DFT results

rhombohedral ordered Zr₀.₅Ti₀.₅SeHBr in R3m, superlattice, 2/2 stacking by r2SCAN+D3(BJ) → harmonic average of the effective mass of holes over crystal directions 1.448 mₑ
rhombohedral Rb₂ZrI₃Br₃ in R3m, superlattice, 1/1 stacking by DFT-LDA → harmonic average of the effective mass of holes over crystal directions 0.534 mₑ
tetragonal CuInSeS in P4̄, superlattice, 2/2 stacking by r2SCAN meta-GGA (remark: doubtful: the gap is so narrow that the bands may be inverted) → harmonic average of the effective mass of holes over crystal directions 0.135 mₑ
tetragonal SrLi₂O₂ in I4₁/amd by DFT (PBEsol) (remark: doubtful) → harmonic average of the effective mass of holes over crystal directions 1.659 mₑ
Bi2VSbO8 in I-4, 1 + 1 superlattice by r2SCAN meta-GGA → harmonic average of the effective mass of holes over crystal directions 1.262 mₑ
monoclinic ordered SnS₀.₂₅Se₀.₇₅ in Pm by DFT-LDA → harmonic average of the effective mass of holes over crystal directions 0.331 mₑ
orthorhombic SnO in Pmn2₁ by rev-vdW-DF2 → harmonic average of the effective mass of holes over crystal directions 0.884 mₑ
zircon-type TiSiO₄ by HSE06 hybrid DFT → harmonic average of the effective mass of holes over crystal directions 1.741 mₑ
orthorhombic ordered Ga₀.₅In₀.₅P₀.₂₅As₀.₇₅ in Pmm2 by HSE06 hybrid DFT → harmonic average of the effective mass of holes over crystal directions 0.123 mₑ
orthorhombic CsRbCaMgSb₂ in Pmm2, superlattice, 1/1 stacking by DFT (PBEsol) → harmonic average of the effective mass of holes over crystal directions 0.785 mₑ, Hill-averaged shear modulus G_H 10.90 GPa, modulus of elasticity (Hill average) 27.66 GPa, highest Γ-point phonon frequency of the simulation cell 216.3 1/cm, VRH Poisson's ratio 0.269, polycrystalline longitudinal sound velocity 2.980 km s⁻¹
orthorhombic Li₂MnBr₂Cl₂ in Cmmm, superlattice, 1/1 stacking by WC (remark: doubtful) → harmonic average of the effective mass of holes over crystal directions 1.521 mₑ
cubic MgZnC in F4̄3m, superlattice, 1/1 stacking by r2SCAN meta-GGA → harmonic average of the effective mass of holes over crystal directions 0.221 mₑ, Hill-averaged shear modulus G_H 82.09 GPa, modulus of elasticity (Hill average) 200.9 GPa, highest Γ-point phonon frequency of the simulation cell 431.3 1/cm, VRH Poisson's ratio 0.224, polycrystalline longitudinal sound velocity 7.026 km s⁻¹
orthorhombic MgTiO₃ in Cmcm by r2SCAN meta-GGA → harmonic average of the effective mass of holes over crystal directions 0.791 mₑ
rhombohedral KNbO3 in R3m by DFT (PBEsol) (remark: doubtful) → harmonic average of the effective mass of holes over crystal directions 1.663 mₑ
hexagonal NaYbSe₂ in P6₃/mmc by revTPSS → harmonic average of the effective mass of holes over crystal directions 0.437 mₑ
MgMnW2O8 in P2, 1 + 1 superlattice by r2SCAN meta-GGA (remark: not the ground state; doubtful) → harmonic average of the effective mass of holes over crystal directions 2.310 mₑ
delafossite CuAlO₂ in R3̄m by r2SCAN meta-GGA (remark: doubtful) → harmonic average of the effective mass of holes over crystal directions 2.464 mₑ; vs experiment: hole mass = 0.9 m_e (delafossite 3R, single crystal, in the basal plane, 300 K, ARPES)
monoclinic LaGaTeSe in Pm, superlattice, 2/2 stacking by TPSS → harmonic average of the effective mass of holes over crystal directions 0.342 mₑ, median optical transition energy E_med 3.305 eV
trigonal NbSeSH in P3m1, superlattice, 3/3 stacking by rVV10 → harmonic average of the effective mass of holes over crystal directions 1.411 mₑ, Hill-averaged shear modulus G_H 32.57 GPa, modulus of elasticity (Hill average) 81.73 GPa, VRH Poisson's ratio 0.255
tetragonal Ca₂ZrSiO₆ in P4/mmm, superlattice, 1/1 stacking by HSE06 hybrid DFT (remark: doubtful) → harmonic average of the effective mass of holes over crystal directions 1.239 mₑ
orthorhombic ordered GaAs₀.₅P₀.₅ in Pmc2₁, superlattice, 1/1 stacking by HSE06 hybrid DFT → harmonic average of the effective mass of holes over crystal directions 0.221 mₑ
cubic LiNbFePb in F4̄3m by BEEF-vdW → harmonic average of the effective mass of holes over crystal directions 0.940 mₑ
monoclinic Ba₄AgAuO₄F₂ in C2/m by mBJ → harmonic average of the effective mass of holes over crystal directions 2.734 mₑ
SrMgO4 in C2 by HSE06 hybrid DFT → harmonic average of the effective mass of holes over crystal directions 1.848 mₑ